At the GGA-PBE level, LiAuS [Fddd] shows a lattice constant a of 9.022 Å, a lattice constant b of 9.148 Å and a lattice constant c of 11.32 Å. As measured, it has a = 8.925, b = 8.969, c = 11.206 Å (153 K, diffraction, on the paper's own axes).
At the GGA-PBEsol level, Zn₂SnSiO₆ [R3] shows a static dielectric constant of 15.3.
According to PET-MAD-S 1.6 (machine-learned potential), ordered Ga₀.₈Al₀.₂P [Imm2] has a volume of 20.3 Å³ per atom.
At the GGA-PBE level, FeB-type titanium monoboride shows a density of states within about 0.2 eV of the Fermi level of 0.509 states/eV per atom.
According to GGA-PBEsol, the (100) surface of Co2NiSi6 [I4/mmm] (3.8 Å film) (remark: doubtful: it includes the strain energy of another functional's geometry) has a surface energy of 1.80 J/m².
At the GGA-PBEsol level, ordered Ge₁.₅Sn₁.₅N₄ [Pm] shows a mean distance from Sn to its 4 nearest neighbours of 2.022 Å.
At the r²SCAN+D3(BJ)-ATM level, Sc2InN3 [P21/m] shows a mean electronic relative permittivity of 8.247.
At the LDA level, the (100) face of CaNi₂As₂ [I4/mmm] (6.2 Å film) shows a surface energy of 1.34 J/m².
According to r²SCAN+D3(BJ)-ATM, an atomically thin sheet of ordered SnS₁.₅Se₀.₅ has an electron affinity of 5.25 eV.
At the MACE-MPA-0+D3(BJ) (machine-learned potential) level, a neutral N vacancy (next to 1 Ga and 3 In) in InGa2N3 [P63mc] (36-atom cell, from the pure elements) shows a formation energy of 1.11 eV.
According to r²SCAN, the (100) surface of In4GaAs2Bi3 [I-4m2] (6.9 Å film) has a work function of 4.27 eV.
At the GGA-PBEsol level, a neutral Zr vacancy in a sheet of ZrNCl (24-atom cell) shows a height between the outermost atoms of 6.255 Å, a mean outward shift of the defect site's first shell of neighbours of 0.123 Å and a largest shift of a host atom of 0.156 Å.
At the HSE06@PBE level, an atomically thin sheet of rhombohedral moly disulfide (3 layers) shows a computed smallest direct gap of 2.139 eV.
At the r²SCAN level, the (112̄0) face of CuPt-ordered GaAs₀.₅Sb₀.₅ (6.3 Å film) shows an electron affinity of 4.77 eV.
At the r²SCAN level, BaAlGe [P6̄m2] shows a lattice constant a of 4.349 Å and a lattice constant c of 5.207 Å. In the lab, BaAlGe (P-6m2) shows a = 4.351, c = 5.14 Å (experimental lattice constant quoted from Evans et al.).
According to r²SCAN, Zr₄CN₃ [Pm3̄m] has a bulk modulus of 256 GPa.